First-principles data

At the GGA-PBE level, Al2InSb3 (#156) shows a G_VRH of 25.42 GPa, a modulus of elasticity (Hill average) of 64.18 GPa, a single-crystal elastic constant C11 of 83.10 GPa, a single-crystal elastic constant C12 of 28.17 GPa and a single-crystal elastic constant C13 of 23.28 GPa.
At the PET-MAD-S 1.6 (machine-learned potential) level, MoWO6 (#99) (ε_biax = -0.5% in the (001) plane) (remark: without LO-TO splitting) shows a highest Γ-point phonon frequency of 1007 cm^-1.
According to revPBE, VGaGe2 (#160) (at the lattice parameters of InVGe2) has a calculated bandgap energy of 0.0 eV.
According to GGA-PBE, Ca2ZrNbO6 (I4/m) has a ΔEf of -3.0 eV/atom.
At the LDA level, MoHfN2 (#164) (ε_biax = -1% in the (0001) plane) shows a Fermi velocity averaged over the Fermi surface of 3.968 10⁵ m/s, a strain energy of 4.210 meV atom⁻¹ and a mean biaxial stress (tension positive) of -6.439 GPa.
According to GGA-PBE, VWSeTe3 (#156) (at the lattice parameters of WMoSeTe3) (remark: doubtful) has a density of states N(E) averaged over approximately EF ± 0.2 eV of 0.285 states/eV per atom and a spin polarization P close to the Fermi level of -39.56 %.
According to LAK, Ti3Se4Te2 (#164) (remark: doubtful: it includes the strain energy of another functional's geometry) has a ΔEf of -0.9 eV/atom.
According to revPBE, ZnCo (#187) has a density of states N(E) averaged over approximately EF ± 0.2 eV of 1.094 states/eV per atom, a Fermi velocity averaged over the Fermi surface of 2.747 10⁵ m/s, a spin polarization P close to the Fermi level of -68.39 % and a largest single-site spin moment (m_max) of 1.453 μ_B.
At the GGA-PBE level, BiTlCs2Br6 (#225) shows a unit-cell parameter a of 12.10 Å, a volumetric mass density of 4.349 g cm⁻³, a nearest-neighbor distance averaged over all atoms of 3.186 Å, a minimum first-shell coordination distance d_min of Bi of 2.877 Å and a first-shell Bi bond distance (max.) of 2.877 Å.
According to PET-MAD-S 1.6 (machine-learned potential), HgCd2Se3 (#156) has a V/N of 29 Å³ per atom.
At the PET-MAD-S 1.6 (machine-learned potential) level, InScN2 (Pna21) shows a lowest zone-center optical phonon frequency (negative if imaginary) of 100.5 cm^-1.
According to PBE+U, BaCoP2O7 (P-1) has a V/N of 14 Å³ per atom. In experiments on BaCoP2O7 (P-1), the volume is 12.73 Å³/atom (diffraction).
According to MACE-MPA-0 (machine-learned potential), Co2Ni3Si10 (I4/mmm) has a V/N of 13 Å³ per atom.
According to MACE-MPA-0 (machine-learned potential), niobium phosphide (NbP) (#109) (ε_biax = -3% in the (001) plane) has a V/N of 15 Å³ per atom.
According to MACE-MPA-0 (machine-learned potential), WV3S4Se4 (#187) (remark: doubtful: it includes the strain energy of another functional's geometry) has a ΔEf of -0.7 eV/atom.
At the SCAN level, ScIn5N6 (#157) (at the lattice parameters of In5AlN6) shows a conduction-band effective mass of 0.16 m₀.
According to LDA, Al2BiLaO6 (#155) has a hole conductivity effective mass (directional harmonic mean) of 1.647 m₀.
At the GGA-PBEsol level, MoVTiN3 (#156) shows a density of states N(E) averaged over approximately EF ± 0.2 eV of 0.504 states/eV per atom.
At the PET-OMat-S (machine-learned potential) level, AlGaN2 (#156) (ε_biax = -0.5% in the (0001) plane) shows a strain energy of 0.756 meV atom⁻¹ and a mean biaxial stress (tension positive) of -2.186 GPa.
At the GGA-PBE level, FeNi3 (#59) shows a first-shell Ni bond distance (max.) of 2.532 Å.
At the r²SCAN level, WSnO5 (#8) (external pressure of 10 GPa) shows a hole conductivity effective mass (directional harmonic mean) of 5.333 m₀.
At the PET-OMat-S (machine-learned potential) level, YScInN3 (I4mm) (+4.5% biaxial strain in the (110) plane) shows a strain energy of 37.51 meV atom⁻¹ and a mean biaxial stress (tension positive) of 8.644 GPa.
At the GGA-PBE level, OsIrLi2O6 (#148) (ε_biax = -3% in the (0001) plane) shows a relative change in the (0001) interplanar spacing of 3.190 %.
According to PBE+U, Ru2MnO6 (R-3m) has a V/N of 11 Å³ per atom.